According to MS2, trigonal VSiCSn [P3m1] has a net spin moment of 0.84 μB per atom. According to GGA-PBEsol, α-aluminum fluoride (+2.25% shear strain between [1-100] and [11-20]) has a strain energy per atom of 1.323 meV/atom and a shearing stress of 1.690 GPa. According to BLYP+U, MnSe [Cmc21] has a net spin moment of 0.00 μB per atom. At the PBE0 level, trigonal Mo2SSe2Te [P3m1] (P3m1 order with 8% unlike pairs) shows a theoretical band-gap energy of 1.68 eV. At the MACE-MPA-0 (machine-learned potential) level, CoPt3SiGe3 [Pm] (remark: without LO-TO splitting) shows a highest-frequency Γ mode without LO–TO splitting of 301 cm^-1. At the GGA-PBEsol level, rhombohedral Pb2SSe [R-3m] (+1.5% biaxial strain in the (0001) plane, other dimensions held) shows a wavenumber of the lowest-lying optical phonon at the Brillouin zone centre (negative if imaginary) of 36.15 cm^-1. According to r²SCAN, HfGeO4 [I41/a] has an atomic volume of 10.3 Å³/atom. Experimentally, it has a volume of 10.34 Å³/atom (diffraction). At the GGA-PBE level, TiSiO4 [P2] (+3% biaxial strain in the (010) plane) shows a strain energy per atom of 8.821 meV/atom and a mean in-plane stress σ_∥ (positive = tensile) of 3.388 GPa. According to GGA-PBEsol, tetragonal Fe2CoNi2 intermetallic [I4mm] has an atomic volume of 10.7 Å³/atom. At the GGA-PBE level, tetragonal BaSrTi2Se6 (barium strontium titanium selenide) [P4/mmm] (at 8 GPa) shows a volumetric strain of -9.992 %. According to BLYP, tetragonal NbVO4 (niobium vanadium oxide) [I-4m2] has a D(E) averaged from about 0.2 eV below to about 0.2 eV above E_F of 0.484 states/eV per atom, a DOS spin polarization near E_F of 88.35 % and a largest single-site spin moment (m_max) of 1.713 Bohr magnetons. According to GGA-PBE, NbRu3O8 [Cmmm] (-3% uniaxial strain along [100]) has a D(E) averaged from about 0.4 eV below to about 0.4 eV above E_F of 0.586 states/eV per atom, a strain energy per atom of 6.637 meV/atom and a uniaxial tensile stress (negative in compression) of -5.925 GPa. At the PW91+U level, InSbNi2O6 [R3] (-1% biaxial strain in the (0001) plane) shows a largest single-site spin moment (m_max) of 1.714 Bohr magnetons. In the lab, unstrained InSbNi2O6 (trigonal corundum-related Ni3TeO6 type, R3) shows an ordered moment of 1.89 μB (for Ni, 1.7 K, neutron powder diffraction). According to PET-OMAD-S (machine-learned potential), orthorhombic ZrTaMn intermetallic [Imma] (-2% biaxial strain in the (010) plane) has a strain energy per atom of 11.23 meV/atom and a mean in-plane stress σ_∥ (positive = tensile) of -5.919 GPa. At the GGA-PBEsol level, tetragonal Al2PSb [P-4m2] (on the lattice of Al2AsSb) shows a Hill-averaged shear modulus G_H of 34.81 GPa, a Young's modulus (Voigt–Reuss–Hill average) of 85.38 GPa, a C11 of 104.5 GPa, a C12 of 16.64 GPa and a C13 of 35.30 GPa. At the optB88-vdW level, MnFePtPd9 [P3m1] (on the lattice of MnFePtNi9) shows a net spin moment of 0.71 μB per atom.